DFT results

Within PBEsol, Mg2SnGeO6 [Cm] (-1% biaxial strain in the (100) plane) is found to have an energy relative to the unstrained cell of 1.638 meV/atom and a mean in-plane stress, positive in tension of -2.015 GPa.

Within PBE, HgSiSb2 [R3m, No. 160] (at 3 GPa) is found to have a density of states within about 0.2 eV of the Fermi level of 0.363 states/eV per atom.

zincochromite (zinc chromite) (-1.2% biaxial strain in the (001) plane) was studied in optB86b-vdW+U (remark: not the ground state), where its net moment equals 0.86 μB/atom.

Within r2SCAN, Zn2SnSiO6 [R3] (+2% biaxial strain in the (11-20) plane) is found to have a hole mass (harmonic mean over directions) of 2.789 m_e, an energy relative to the unstrained cell of 8.694 meV/atom and a mean in-plane stress, positive in tension of 7.196 GPa.

When Co0.75Mn0.25 (alloy, Fm-3m) is measured, the ordered moment is 0.6 μB (for Co, average moment). Within PBEsol, MnCo3 [P4/mmm, No. 123] is found to have a density of states within about 0.2 eV of the Fermi level of 1.224 states/eV per atom, a mean Fermi velocity of 1.997 10⁵ m/s, a spin polarisation near the Fermi level of -26.54 % and a largest spin moment on one atom of 2.927 μB.

Within rev-vdW-DF2, WTi2ReS8 [P3m1, No. 156] (remark: doubtful: it includes the strain energy of another functional's geometry) is found to have an energy of formation of -0.99 eV/atom.

LaBiAl2O6 [P-3m1] was studied in PBEsol, where its volume equals 13.1 Å³/atom.

Within LDA, HfPtS4 [P2/m, No. 10] (+0.8% uniaxial strain along [001]) (remark: doubtful) is found to have a hole mass (harmonic mean over directions) of 0.588 m_e.